{"compound": "hexagonal Pd₂BiSb (112̄0) surface", "space_group": "P6̄m2", "system": "slab thickness = 10.5 Å", "method": "WC", "density of states within about 0.2 eV of the Fermi energy [states/eV per atom]": 0.532}
{"compound": "trigonal GaBP₂", "space_group": "P3m1", "system": "neutral boron vacancy (V_{B}), 36-atom simulation cell, with respect to the elemental phases", "method": "DFT-PBEsol", "ΔE_f [eV]": 0.79}
{"compound": "β-gallium selenide", "system": "2D form, 2L", "method": "hybrid DFT (HSE06)", "E_vac − E_CBM [eV]": 3.59, "experimental value": "GaSe (phase not stated): electron affinity 3.35 eV"}
{"compound": "trigonal ordered WS₁.₇₅Se₀.₂₅", "space_group": "P3m1", "method": "DFT-PBE", "theoretical widest DOS gap near the Fermi level E_F [eV]": 0.732, "theoretical ε(lowest unoccupied) − ε(highest occupied) [eV]": 0.732}
{"compound": "YO", "space_group": "Fm-3m", "method": "DFT-PBE", "length of lattice vector a [angstrom]": 4.822, "density [g/cm³]": 6.216, "average distance from each atom to its closest neighbor [angstrom]": 2.411, "closest atom–atom distance [angstrom]": 2.411, "experimental value": "a = 4.878 Å (powder, XRD refinement)"}
{"compound": "trigonal ordered HfSe₀.₅S₁.₅", "space_group": "P3̄m1", "method": "r2SCAN+rVV10", "E_f [eV atom⁻¹]": -1.80}
{"compound": "tetragonal ordered Sn₀.₅Si₀.₅O₂", "space_group": "I4₁/amd", "method": "DFT-PBE", "E_f [eV atom⁻¹]": -2.00}
{"compound": "tetragonal ordered CdS₀.₅Se₀.₅", "space_group": "P4/mmm", "method": "DFT-PBEsol", "density of states within about 0.4 eV of the Fermi energy [states/eV per atom]": 0.124}